compound, space group, case, measured, theory, remark, result
Co2 Nb1 Ru1, P4/mmm, -, -, HSE12s, -, elastic Debye temperature 535.6 K
Al1 Co2 Ta1, Fm-3m, -, -, HSE06, -, formation energy -0.57 eV/atom
Hf1 Ir4 Ta1 Zn2, P4/mmm, -, -, r2SCAN, -, density 17.23 g/cm³; mean distance to the nearest neighbour 2.696 Å; lattice constant a 4.186 Å; lattice constant c 6.923 Å; mean distance from the Ta site to its 8 nearest neighbours 2.676 Å
Ba1 Be1 Ca1 Sb2, Cmc2_1, ε_biax = +1.6% in the (100) plane, -, HISS, -, volume 30.6 Å³/atom
Ag4 Cu1 Pd1, C2/m, -, -, PET-MAD-S 1.6 (machine-learned potential), -, shear modulus (Hill average) 42.38 GPa; Young's modulus (Hill average) 111.8 GPa; Poisson's ratio (Hill average) 0.320; longitudinal speed of sound in a polycrystal 3.925 km/s; transverse speed of sound in a polycrystal 2.022 km/s; elastic Debye temperature 267.2 K
Pb5 Sn1 Te6, P-31m, -, -, r2SCAN+rVV10, -, volume 34.3 Å³/atom
BeAg2I2Br2, Fmm2, -, -, PBEsol, -, formation energy -0.62 eV/atom
As2 Ca1 Zn2, P-3m1, -, volume = 21.03 Å³/atom (diffraction), PBEsol, -, volume 20.4 Å³/atom
orthorhombic CrB, -, sheared by +1.5% between the [001] and [010] axes, -, CHGNet 0.3.0 (machine-learned potential), without LO-TO splitting, highest zone-center phonon frequency 519 cm-1
As2 Hf1 Ni1 Sr1, I-4m2, -, -, PBEsol, -, lowest optical phonon at the zone centre (negative if imaginary) 82.67 cm⁻¹
Ba1 Ca1 Ge6 Ir2, Amm2, -, -, PBEsol, -, density of states within about 0.2 eV of the Fermi level 0.375 states/eV per atom
Al3 Pt1, P2_1/m, -, -, PET-MAD-S 1.6 (machine-learned potential), -, volume 15.6 Å³/atom
As1 Ba3 Cl3, Pm-3m, -, -, r2SCAN, -, lowest optical phonon at the zone centre (negative if imaginary) 46.52 cm⁻¹
As1 Ga4 P2 Sb1, Pmm2, -, -, SCAN, -, volume 22.7 Å³/atom
Mo1 Pt1 Zr2, Fm-3m, -, -, PET-OMAD-S (machine-learned potential), -, longitudinal speed of sound in a polycrystal 4.788 km/s; transverse speed of sound in a polycrystal 2.396 km/s; elastic Debye temperature 306.5 K
wurtzite MnO, P6_3mc, -, -, HSE06, not the ground state, lowest optical phonon at the zone centre (negative if imaginary) 104.4 cm⁻¹